SrYFe2O5 (space group P4/mmm) | PET-OMat-S (machine-learned potential) | average volume per atom: 12.9 Å^3/atom
Au₂BiCs₄P (space group No. 38) | MACE-MPA-0 (machine-learned potential) | average volume per atom: 42.2 Å^3/atom
VIr3Ga2 (space group P4/mmm), at 5 GPa | r2SCAN-L | average volume per atom: 13.8 Å^3/atom
C₄MoV₅ (space group No. 83) | SevenNet-l3i5 (machine-learned potential) | average volume per atom: 9.6 Å^3/atom
In₃O₂Y₆ (space group No. 139), (001) biaxial strain, ε = +0.8% | r2SCAN+D3(BJ)-ATM | average volume per atom: 24.6 Å^3/atom
MgCdCo2Ni2In2 (space group P-4m2), at 2 GPa | SevenNet-l3i5 (machine-learned potential) | average volume per atom: 14.8 Å^3/atom
Ta₈W (space group No. 139) | r2SCAN meta-GGA | average volume per atom: 17.8 Å^3/atom
NbSnTi₂ (space group No. 63) | MACE-MPA-0 (machine-learned potential) | average volume per atom: 18.0 Å^3/atom
C₃Ti₂V₂ (space group No. 160), pressurized to 3 GPa | MACE-MPA-0 (machine-learned potential) | average volume per atom: 10.5 Å^3/atom
ZnSnO3 (space group R32) | r2SCAN+rVV10 | average volume per atom: 11.3 Å^3/atom
CoO₆Sr₂U (space group No. 225) | PET-OMat-S (machine-learned potential) | average volume per atom: 14.2 Å^3/atom
C3H12GaN (space group R3m), at 4 GPa | DFT-LDA | average volume per atom: 7.0 Å^3/atom [expt.: C3H12GaN (R3m) at ambient pressure: volume 9.78 Å³/atom (150 K, diffraction)]
ordered Ba₀.₅Sr₀.₅ZrO₃ (space group No. 44), -1% [100] uniaxial strain | PET-MAD-S 1.6 (machine-learned potential) | average volume per atom: 14.3 Å^3/atom
AlF₄Rb (space group No. 127) | PET-OMat-S+D3(BJ) (machine-learned potential) | average volume per atom: 14.1 Å^3/atom [expt.: volume 13.75 Å³/atom (diffraction)]
ordered Si₀.₅Sn₀.₅ (space group No. 216), (111) biaxial strain, ε = -0.75% | r2SCAN meta-GGA | average volume per atom: 26.9 Å^3/atom
Bi₂KNbO₆ (space group No. 146) | WC | average volume per atom: 15.8 Å^3/atom